First-principles data

crystal	symmetry	system	theory	remark	result	experiment
galena (PbS)	Fm-3m	(001) surface, 14.8 Å film	PBEsol	-	average nearest-neighbor distance 2.818 Å; slab thickness between the outermost nuclei 11.60 Å; minimum nearest-neighbour distance 2.780 Å	-
PdNi₅	-	(100)-oriented film, thickness ≈ 8 Å, indexed as {110} in the underlying cubic cell, Pt substituted for the outermost Ni	PBE	-	magnetization M 0.49 μB per atom	-
InGaAl₂N₄	P4̄2m, tetragonal	neutral native N interstitial, 32-atom host supercell	PBE	doubtful	theoretical largest eigenvalue gap in the neighborhood of the Fermi level 0.703 eV	-
ordered Sn₀.₅Ge₀.₅S₂	I4₁/a, tetragonal	freestanding sheet, 3-layer slab	r²SCAN+D3(BJ)	-	average nearest-neighbor distance 2.260 Å; thickness between the outermost atoms 14.03 Å; average spacing between adjacent layers 5.554 Å	-
ordered Cd₀.₈Hg₀.₂Te(112̄0) surface	R3m, rhombohedral	4.6-Å-thick slab	PBEsol	-	theoretical energy gap 1.81 eV	bulk Cd0.8Hg0.2Te (alloy, F-43m): band gap 1.05 eV (300 K, optical transmission)
tetragonal hafnium dioxide(100) surface	-	5.4-Å-thick slab	PBE	-	theoretical direct band gap 2.613 eV	bulk HfO2 (monoclinic, P21/c): smallest direct gap 5.61 eV (powder, 300 K, diffuse reflectance)
Ga₃PAs₂	Imm2, orthorhombic	neutral antisite As on the Ga sublattice (next to 2 As and 2 P), 30-atom cell, μ_i = μ_i(pure element)	PBEsol	-	E_form 2.16 eV	-
PtMo3Se8	Pmm2	neutral Se vacancy (site 1 of 4), 24-atom cell	rev-vdW-DF2	-	density of states N(E) averaged over approximately E_F ± 0.4 eV 0.292 states/eV per atom	-
ordered Ge₀.₇₅Si₀.₂₅	P1̄, triclinic	-	LDA	-	length of lattice vector a 3.933 Å; cell length b 6.806 Å; c-axis length 6.809 Å	-
TaVN₂	P3, trigonal	neutral vanadium monovacancy (site 3 of 3), 36-atom cell, μ_i = μ_i(pure element)	LDA	doubtful: it includes the strain energy of another functional's geometry	E_form 4.40 eV	-
TaCu(112̄0) surface	R3̄m, rhombohedral	9.8-Å-thick slab	ADP (force field)	-	γ_surf 2.22 J/m2	-
PdTa₂S₄Te₂	Cm, monoclinic	-	PBEsol	-	density of states N(E) averaged over approximately E_F ± 0.4 eV 0.262 states/eV per atom	-
Pb3C2Ge	P3m1	(11-20) surface, 4.0 Å film	PBE	-	γ_surf 0.47 J/m2	-
GeLu₂TiO₆	R3, rhombohedral	-	LDA	-	highest Gamma-point phonon wavenumber of the calculated cell 691.8 cm-1	-
dolomite (CaMgC₂O₆)	-	neutral Mg monovacancy, 40-atom cell, μ_i = μ_i(pure element)	MACE-MPA-0 (machine-learned potential)	-	E_form 7.99 eV	-
Ca3BN3	P4/mmm	neutral N vacancy (5-fold site), 28-atom cell	PBEsol	-	maximum local spin moment 0.053 Bohr magnetons	-